First-principles data

Crystal, Symmetry, Case, Functional, Remark, Result, observed
trigonal SiSe2, P-3m1, under biaxial strain of +0.75% in the (0001) plane, M06-SX, -, computed minimum direct band gap 2.070 eV; hole effective mass mh* harmonically averaged over directions 0.349 m0, -
tetragonal TiIr, -, +0.8% strain applied along the [110] axis, r²SCAN+rVV10, -, "D(E) averaged from about 0.2 eV below to about 0.2 eV above EF 0.878 states/eV per atom; mean Fermi speed 4.459 10⁵ m/s; energy difference ΔE with respect to the unstrained lattice 0.589 meV atom⁻¹; σ (uniaxial, tension positive) 1.525 GPa", -
trigonal Ga2B6N5P3, P3m1, -, TASK, -, hole effective mass mh* harmonically averaged over directions 0.336 m0, -
rhombohedral P4Te3, R-3m, -, MS-B86bl, -, V/N 22 Å³/atom, -
Ru6PtPd, Fm-3m, on the lattice of Fe6PtPd, r²SCAN, -, computed band gap 0.0 eV, -
orthorhombic SrCaPt2Al6, Amm2, -, r²SCAN, -, V/N 20 Å³/atom, -
orthorhombic Sc3BiO7, Cmcm, at the lattice parameters of Y3BiO7, GGA-PBEsol, doubtful, hole effective mass mh* harmonically averaged over directions 1.599 m0, -
hexagonal TaCu5, P-62m, -, SevenNet-l3i5 (machine-learned potential), doubtful: it relaxed to a cell whose proportions differ from the given one's by over 8%, V/N 13 Å³/atom, -
trigonal AuAg2InSn4, P-3m1, -, GGA-PBEsol, -, computed band gap 0.0 eV, -
monoclinic Cs2I3Br, C2/m, -, GGA-PBEsol, -, ⟨d⟩ from the Cs site to its 6 NNs 3.808 Å, -
orthorhombic Zr3Ir2PdGaAl2, Amm2, -, r²SCAN, -, mass per unit volume 9.449 g cm⁻³; average nearest-neighbor distance 2.664 Å; cell length a 3.439 Å; b lattice parameter 12.48 Å; c 7.276 Å; ⟨d⟩ from the Zr site to its 13 NNs 3.021 Å, -
tetragonal Co2B, I4/mcm, -, LDA, -, V/N 8 Å³/atom, volume 8.85 Å³/atom (diffraction)
monoclinic SnSi4O9, C2, -, r²SCAN+rVV10, -, V/N 11 Å³/atom, -
cubic BaSrCrNbO6, F-43m, FM state, mBJ, -, largest single-site spin moment (m_max) 2.685 μ_B, -
thortveitite-type Zn2V2O7, -, under biaxial strain of -3% in the (001) plane, HSE, -, cell length a 6.724 Å; b lattice parameter 8.158 Å; c 5.063 Å; mass per unit volume 4.284 g cm⁻³; average nearest-neighbor distance 1.747 Å; shortest Zn–neighbor distance in the first coordination shell 1.990 Å, -
Mn2Co3Pt4Ni3, P2/m, +4.5% biaxial strain in the (001) plane, GGA-PBEsol, -, D(E) averaged from about 0.4 eV below to about 0.4 eV above EF 1.332 states/eV per atom; spin polarization near the Fermi level -26.22 %; largest single-site spin moment (m_max) 3.304 μ_B; energy difference ΔE with respect to the unstrained lattice 26.70 meV atom⁻¹; avg. in-plane stress (+ = tension) 5.780 GPa, -